{"formula": "AuZn3", "sg": "Pm-3m", "case": "on the lattice of AuCu3", "xc": "GGA-PBEsol", "remark": "doubtful", "density of states within about 0.2 eV of the Fermi level [states/eV per atom]": 0.194}
{"formula": "tetragonal ScCu2 intermetallic", "sg": "I4/mmm", "xc": "GGA-PBEsol", "density of states within about 0.2 eV of the Fermi level [states/eV per atom]": 0.385, "mean Fermi velocity [10⁵ m/s]": 5.022, "melting point [K]": 1062, "observed": "melting point = 1263 K"}
{"formula": "molybdenum rhenium sulfide (MoReS4)", "case": "two-dimensional structure, in-plane strain: -0.8%, biaxial", "xc": "GGA-PBEsol", "remark": "doubtful: the average over energy may be far from the value at the Fermi level itself, and can even change the other way", "density of states within about 0.2 eV of the Fermi level [states/eV per atom]": 0.514}
{"formula": "trigonal Ta6CN2", "sg": "P312", "xc": "WC", "density of states within about 0.2 eV of the Fermi level [states/eV per atom]": 0.300}
{"formula": "monoclinic RhPtAl2 intermetallic", "sg": "C2/m", "case": "in the RhCuAl2 lattice", "xc": "GGA-PBE", "density of states within about 0.2 eV of the Fermi level [states/eV per atom]": 0.522, "mean Fermi velocity [10⁵ m/s]": 5.619}
{"formula": "L12 Ni3Pt", "xc": "LDA", "density of states within about 0.2 eV of the Fermi level [states/eV per atom]": 1.746, "mean Fermi velocity [10⁵ m/s]": 2.437, "spin polarisation near the Fermi level [%]": -62.37, "largest spin moment on one atom [μB]": 0.702}
{"formula": "hexagonal SnZrSe2Te2", "sg": "P-6m2", "case": "P = 3 GPa", "xc": "GGA-PBE", "density of states within about 0.2 eV of the Fermi level [states/eV per atom]": 0.429}
{"formula": "orthorhombic Ta5Ni intermetallic", "sg": "Cmmm", "case": "P = 7.5 GPa", "xc": "GGA-PBE", "density of states within about 0.2 eV of the Fermi level [states/eV per atom]": 0.876}
{"formula": "tetragonal NiCoGeSi", "sg": "P4mm", "case": "under biaxial strain of +3% in the (100) plane", "xc": "GGA-PBEsol", "density of states within about 0.2 eV of the Fermi level [states/eV per atom]": 0.520, "mean Fermi velocity [10⁵ m/s]": 3.187, "energy relative to the unstrained cell [meV/atom]": 8.344, "mean in-plane stress, positive in tension [GPa]": 3.487}
{"formula": "Ag3Zn3Ge2", "sg": "Pmm2", "case": "+0.8% biaxial strain in the (001) plane", "xc": "r²SCAN", "density of states within about 0.2 eV of the Fermi level [states/eV per atom]": 0.313, "energy relative to the unstrained cell [meV/atom]": 0.604, "mean in-plane stress, positive in tension [GPa]": 0.588}
{"formula": "orthorhombic WMo intermetallic", "sg": "Cmme", "case": "under biaxial strain of +1% in the (010) plane", "xc": "WC", "density of states within about 0.2 eV of the Fermi level [states/eV per atom]": 0.568, "mean Fermi velocity [10⁵ m/s]": 7.120}
{"formula": "rhombohedral Ti2NO", "sg": "R-3m", "xc": "r²SCAN", "density of states within about 0.2 eV of the Fermi level [states/eV per atom]": 0.385, "mean Fermi velocity [10⁵ m/s]": 5.557}
{"formula": "orthorhombic iron nickel boride (FeNiB)", "sg": "Fmmm", "case": "under biaxial strain of -2% in the (010) plane", "xc": "WC", "density of states within about 0.2 eV of the Fermi level [states/eV per atom]": 0.832, "spin polarisation near the Fermi level [%]": -10.00, "largest spin moment on one atom [μB]": 1.675}
{"formula": "hexagonal nickel germanide (Ni3Ge2)", "sg": "P-6m2", "xc": "LDA", "density of states within about 0.2 eV of the Fermi level [states/eV per atom]": 0.466}
{"formula": "cubic TmAu2In intermetallic", "sg": "Fm-3m", "case": "in the TmCu2In lattice", "xc": "PBE+U", "density of states within about 0.2 eV of the Fermi level [states/eV per atom]": 0.405, "mean Fermi velocity [10⁵ m/s]": 8.698, "spin polarisation near the Fermi level [%]": -4.79, "largest spin moment on one atom [μB]": 1.043}
{"formula": "hexagonal CaPt5 intermetallic", "sg": "P6/mmm", "xc": "r²SCAN", "density of states within about 0.2 eV of the Fermi level [states/eV per atom]": 0.537}